compound; space group; functional; formation energy from the elements [eV/atom]; experiment
cuprite-type Ag₂O; -; r²SCAN+rVV10; -0.1; formation enthalpy = -31 kJ/mol, or -0.107 eV/atom (298 K, Kubaschewski thermochemical tables)
orthorhombic Ag1 H2 In1 P2 Sr2; Pmna; r2SCAN; -0.7; -